DFT results

## As2 Sn1 Zn1 [R-3m, No. 166]
DFT-r2SCAN results
mean atomic volume: 20.7 Å3/atom
experiment: As2 Sn1 Zn1 (I-42d): volume 25.04 Å³/atom (diffraction)

## Th2AlC2 [I4/mmm]
DFT-r2SCAN results
mean atomic volume: 18.7 Å3/atom